Simulation summary

Sn$_{2}$GeSi$_{7}$ [Cm], +2% (010) biaxial strain
functional: HSE06@PBE
calculated lowest direct band-gap energy E$_{dir}$: 1.005 eV

CdPbS$_{2}$ [R-3m]
functional: HSE06@PBE
calculated lowest direct band-gap energy E$_{dir}$: 1.682 eV

zinc metasilicate (ZnSiO$_{3}$) [R32], -1% (0001) biaxial strain
functional: HSE06@PBE
calculated lowest direct band-gap energy E$_{dir}$: 5.836 eV

bismuth(III) oxybromide (BiOBr) [P4/nmm], lattice fixed to that of BiOCl
functional: PBE0@PBE
calculated lowest direct band-gap energy E$_{dir}$: 4.003 eV
experiment: unstrained BiOBr (P4/nmm): smallest direct gap 3.0 eV (293 K, optical absorption)

HfZrO4 [Cmmm], +6.75% shear strain between [100] and [010]
functional: GGA-PBEsol
calculated lowest direct band-gap energy E$_{dir}$: 3.542 eV

Si$_{2}$CGe [I-42d], -1% (001) biaxial strain
functional: PBE0@PBE
calculated lowest direct band-gap energy E$_{dir}$: 1.833 eV

B3 aluminum monophosphide
functional: GW (G0W0@PBE)
calculated lowest direct band-gap energy E$_{dir}$: 4.179 eV
experiment: smallest direct gap 3.62 eV (zincblende, 298 K)

2H-copper aluminum dioxide [P6$_{3}$/mmc], external pressure of 10 GPa
functional: PBE+D3(BJ)
calculated lowest direct band-gap energy E$_{dir}$: 2.824 eV

Ge$_{3}$SiO$_{8}$ [R-3]
functional: HSE06@PBE
calculated lowest direct band-gap energy E$_{dir}$: 3.367 eV

α-anhydrous magnesium chloride [R-3m], +2% (0001) biaxial strain
functional: HSE06@PBE
calculated lowest direct band-gap energy E$_{dir}$: 6.668 eV
experiment: unstrained MgCl2 (R-3m): band gap 7.5 eV (estimated from Cl K X-ray emission and absorption spectra)

AlGa$_{2}$P$_{3}$ [I-4m2], lattice fixed to that of Ga$_{2}$AlAs$_{3}$
functional: GGA-PBEsol
calculated lowest direct band-gap energy E$_{dir}$: 1.197 eV

sinoite (disilicon dinitride oxide), +2.4% (010) biaxial strain
functional: PBE+D4
calculated lowest direct band-gap energy E$_{dir}$: 5.286 eV